Computed values

Compound	Symmetry	System	Method	Result	experiment
CoB	Pnma, #62	+1% [100] uniaxial strain	DFT-PBEsol	a-axis lattice constant 5.128 Å; unit-cell parameter b 3.039 Å; c 3.873 Å; calculated density 7.674 g/cm^3; ⟨d$_{NN}$⟩ 1.953 Å; smallest first-neighbour distance of cobalt 2.069 Å	CoB (Pnma): a = 5.25, b = 3.042, c = 3.956 Å (powder X-ray diffraction, on the paper's own axes); unstrained CoB (Pnma): density = 7.25 g/cm³ (single crystal, 291 K, specific gravity)
ordered Mg$_{0.25}$Cd$_{0.75}$Se$_{0.5}$Te$_{0.5}$	P3m1, #156	-	DFT-PBEsol	a-axis lattice constant 4.424 Å; c 28.88 Å; calculated density 5.257 g/cm^3; ⟨d$_{NN}$⟩ 2.685 Å	-
ordered Y$_{3}$Ta$_{0.5}$Nb$_{0.5}$O$_{7}$	C2/m, #12	-0.75% (010) biaxial strain	DFT-PBE	a-axis lattice constant 10.46 Å; unit-cell parameter b 7.495 Å; c 7.452 Å; calculated density 5.863 g/cm^3; ⟨d$_{NN}$⟩ 2.100 Å; smallest first-neighbour distance of yttrium 2.204 Å	-
ordered PdGe$_{0.5}$Si$_{0.5}$	P2$_{1}$/m, #11	-	DFT-PBE	a-axis lattice constant 5.741 Å; unit-cell parameter b 3.504 Å; c 6.299 Å; calculated density 8.218 g/cm^3; ⟨d$_{NN}$⟩ 2.479 Å; cell angle beta (conventional cell) 90.03 degrees	-
SnAu$_{5}$	R32, #155	-3% [1$\bar{1}$00] uniaxial strain	DFT-PBE	a-axis lattice constant 5.086 Å; c 14.76 Å; calculated density 16.24 g/cm^3; ⟨d$_{NN}$⟩ 2.890 Å; smallest first-neighbour distance of tin 2.899 Å; longest center-to-vertex distance in the Sn coordination polyhedron 3.031 Å	unstrained SnAu5 (ζ', hcp, R32): density = 17.08 g/cm³; unstrained SnAu5 (R32): a = 5.092, c = 14.333 Å (diffraction)
cubic AlCs$_{3}$F$_{6}$	-	-1% [111] uniaxial strain	DFT-PBEsol	a-axis lattice constant 9.216 Å; calculated density 4.581 g/cm^3; ⟨d$_{NN}$⟩ 2.205 Å; smallest first-neighbour distance of cesium 2.782 Å; longest center-to-vertex distance in the Cs coordination polyhedron 3.310 Å; mean transverse normal strain 0.442 %	unstrained AlCs3F6 (Fm-3m): a = 9.323 Å (diffraction)
ordered Si$_{0.5}$Ge$_{0.5}$	P3m1, #156	-0.5% [1$\bar{1}$00] uniaxial strain	DFT-PBE	a-axis lattice constant 3.949 Å; c 12.99 Å; calculated density 3.802 g/cm^3; ⟨d$_{NN}$⟩ 2.405 Å; smallest first-neighbour distance of silicon 2.357 Å; longest center-to-vertex distance in the Si coordination polyhedron 2.445 Å	-
ZrO2	Pca21	+1.5% uniaxial strain along [010]	DFT-PBE	a-axis lattice constant 5.301 Å; unit-cell parameter b 5.179 Å; c 5.111 Å; calculated density 5.832 g/cm^3; ⟨d$_{NN}$⟩ 2.089 Å; smallest first-neighbour distance of zirconium 2.060 Å	ZrO2 (Pca21): a = 5.26, b = 5.068, c = 5.077 Å (diffraction, on the paper's own axes); unstrained ZrO2 (α, monoclinic, P21/c): density = 5.68 g/cm³ (293 K)